Computed values

PBE+D3(BJ) predicts that GeSSe [P3m1, #156] (remark: without LO-TO splitting) has a highest-frequency Γ mode without LO–TO splitting of 373 cm^-1. rigid-ion Morse (force field) gives zirconium germanate (ZrGeO4) [Pmn21, #31] (+1.5% biaxial strain in the (100) plane) a V/N of 11 A^3/atom. As measured, unstrained ZrGeO4 (I41/a) has a volume of 10.41 Å³/atom (diffraction). PBE predicts that Ge2Si2TaTi3 [Pmmm, #47] has a formation enthalpy of -0.4 eV/atom. GW (G₀W₀@PBE) gives stishovite (silica) a calculated band gap of 7.6 eV. Measurements on it find an optical gap of 8.75 eV (single crystal, 290 K, optical absorption threshold). r²SCAN gives a 2D slab of zirconium tin selenide (ZrSnSe4) (+1.5% biaxial strain in its plane) a min. optical phonon freq. at Γ (imag. as negative) of 25.74 cm^-1. PBE gives NbMo intermetallic [Cmmm, #65] (+3% biaxial strain in the (100) plane, other dimensions held) a min. optical phonon freq. at Γ (imag. as negative) of 175.6 cm^-1. PBEsol predicts that β-copper(I) iodide [P63mc, #186] has a min. optical phonon freq. at Γ (imag. as negative) of 38.44 cm^-1. MACE-MPA-0 (machine-learned potential) gives Mo6PtAl [Pm-3] (+2.25% uniaxial strain along [111]) a V/N of 16 A^3/atom. PBEsol gives CNNbTa [P4/mmm, #123] (+2.4% biaxial strain in the (100) plane) a near-Fermi-level density of states (DOS, window half-width ≈ 0.2 eV) of 0.395 states/eV per atom, an average vF of 8.416 10⁵ m/s, an E(ε) − E(0) of 23.12 meV per atom and a mean biaxial stress (tension positive) of 14.23 GPa. PBEsol gives bcc cobalt a V/N of 11 A^3/atom. Experiment gives Co (Fm-3m) a volume of 11.13 Å³/atom (291 K, diffraction). PBE gives lithium cobalt oxide (LiCoO2) [P63mc, #186] a density of 4.891 g/cm^3, an average nearest-neighbor distance of 1.968 angstrom, an a-axis lattice constant of 2.838 angstrom, a cell parameter along the c axis of 9.531 angstrom and a shortest Co–X distance (X any atom) of 1.931 angstrom. Experiment gives it a = 2.806, c = 9.52 Å (O2). Experiment gives LiCoO2 (α-NaFeO2 type, R-3m) a density of 5.1 g/cm³ (theoretical (X-ray) density). PBEsol predicts that hercynite (iron aluminate) (+1.5% biaxial strain in the (001) plane) has a V/N of 10 A^3/atom. Experiment gives unstrained FeAl2O4 (Fd-3m) a volume of 9.69 Å³/atom (diffraction). PBEsol gives strontium hafnium tin oxide (Sr2HfSnO6) [C2/m, #12] (at 4 GPa) a V/N of 13 A^3/atom. rVV10 predicts that Pb2SSe [P4/nmm, #129] has a formation enthalpy of -0.6 eV/atom. PBE gives a sheet of PbSe an ionisation energy of 4.5 eV. LDA gives CuGeIn2O6 [P-6m2, #187] a V/N of 11 A^3/atom.